1. trigonal tungsten molybdenum chromium nitride WMo₂CrN₄ in P3̄m1: DFT-LDA length of lattice vector a 2.799 angstrom, unit-cell parameter c 10.96 angstrom, crystal density 10.81 g/cc, average nearest-neighbor distance 2.102 angstrom
2. tetragonal ordered GeSe₀.₅Te₀.₅ in P4/mmm, external pressure of 2 GPa: DFT-LDA (remark: without LO-TO splitting) maximum zone-center phonon frequency (no LO-TO splitting) 116 1/cm
3. hexagonal gallium aluminum nitride Ga₂AlN₃ in P6₃mc, -2% isotropic strain within the (101̄0) plane: DFT (PBEsol) computed band-gap energy 2.61 eV [observed: Ga2AlN3 (alloy, P63mc): band gap 4.09 eV (film, photoluminescence peak)]
4. trigonal zirconium titanium sulfide Zr₂TiS₆ in P3̄m1: r2SCAN meta-GGA average DOS within approximately ±0.2 eV of the Fermi level 0.263 states/eV per atom
5. orthorhombic ordered Hf₀.₇₅Zr₀.₂₅Se₂ in Amm2, -1.5% isotropic strain within the (001) plane: AM05 (remark: doubtful: so small a gap may close between the k-points) computed band-gap energy 0.04 eV
6. trigonal FeMoPBi in P3m1, +3.38% shear deformation between [0001] and [11̄00]: DFT (PBEsol) net magnetic moment μ 0.33 Bohr magnetons per atom
7. tetragonal sodium cesium scandium fluoride Na₂CsScF₆ in I4/m: r2SCAN meta-GGA formation energy per atom -3.34 eV per atom
8. monoclinic Co-Al compound CoAl₅ in P2/m: PET-OMat-S (machine-learned potential) minimum optical phonon frequency ω_min at the Γ point (imaginary modes negative) 98.88 1/cm
9. monoclinic Si₄C₃Ge in Cm, uniaxially strained by -1.5% along [100]: MACE-MPA-0 (machine-learned potential) mean atomic volume 12.8 Å³/atom
10. monoclinic yttrium scandium tantalum oxide YScTa₂O₈ in P2, uniaxially strained by -0.75% along [100]: DFT-LDA computed direct gap E_g,dir 4.202 eV
11. cubic ordered Cd₀.₇₅Zn₀.₂₅S in P4̄3m, in the unit cell of Cd₃ZnSe₄: DFT (PBEsol) average nearest-neighbor distance 2.523 angstrom, ⟨d⟩ from the S site to its 4 NNs 2.589 angstrom
12. trigonal ordered TiSSe₀.₅Te₀.₅ in P3m1: r2SCAN meta-GGA (remark: doubtful: it includes the strain energy of another functional's geometry) formation energy per atom -1.11 eV per atom
13. tetragonal hafnium titanium vanadium oxide HfTi₂VO₈ in P4̄m2: r2SCAN meta-GGA formation energy per atom -3.28 eV per atom
14. cubic rubidium copper selenide RbCuSe in F4̄3m: r2SCAN meta-GGA (remark: without LO-TO splitting) maximum zone-center phonon frequency (no LO-TO splitting) 163 1/cm
15. monoclinic ordered Sn₀.₂₅Ge₀.₇₅O₂ in C2/m, in the unit cell of SnSi₃O₈: DFT-LDA (remark: doubtful) hole effective mass (harmonic mean over directions) 1.681 m₀
16. hexagonal ordered MnS₀.₅Te₀.₅ in P6̄m2, +1.2% shear deformation between [112̄0] and [0001]: DFT (PBE) net magnetic moment μ 0.00 Bohr magnetons per atom
17. NbW3Mo2 in Amm2, +1.5% uniaxial strain along [010]: PET-MAD-S 1.6 (machine-learned potential) mean atomic volume 16.3 Å³/atom
18. SnSi2 in Fm-3m: PET-OMAD-S (machine-learned potential) ΔE relative to P3̄m1 542.3 meV/atom
19. VOBr (vanadium(III) oxide bromide), 2D form: DFT (PBEsol) workfunction 4.93 eV
20. zinc-blende ferrous oxide: DFT (PBEsol) (remark: not the ground state) crystal density 5.095 g/cc, average nearest-neighbor distance 1.966 angstrom, length of lattice vector a 4.541 angstrom, ⟨d⟩ from the Fe site to its 4 NNs 1.966 angstrom [observed: FeO (cubic, Fm-3m): density 5700 kg/m³ (298 K)]
21. BaAg5 in P6/mmm, +1.6% biaxial strain in the (0001) plane, other dimensions held: PET-OMat-S (machine-learned potential) elastic strain energy 3.792 meV/atom, mean in-plane stress σ_∥ (positive = tensile) 1.551 GPa
22. tetragonal ordered EuS₀.₅Te₀.₅ in P4/mmm: DFT (PBE) mean atomic volume 30.1 Å³/atom
23. trigonal vanadium molybdenum thallium oxide V₂Mo₄TlO₁₇ in P3̄m1: r2SCAN meta-GGA largest single-site spin moment (m_max) 0.080 Bohr magnetons
24. tetragonal ordered Hf₀.₅Ti₀.₅Se₂ in P4̄m2, external pressure of 6 GPa: rSCAN (remark: doubtful: the gap is so narrow that the bands may be crossed or inverted) computed direct gap E_g,dir 0.260 eV